Measurements on W (Pm-3n) find a volume of 16.42 Å³/atom (diffraction). At the spline MEAM (force field) level, W (tungsten) (Pm-3n) shows an atomic volume of 15.9 A^3/atom. Experiment gives MgSe (zinc blende, F-43m) a band gap of 4.05 eV (300 K). According to HSE06@PBE, B4 magnesium selenide has a calculated E_gap of 3.57 eV.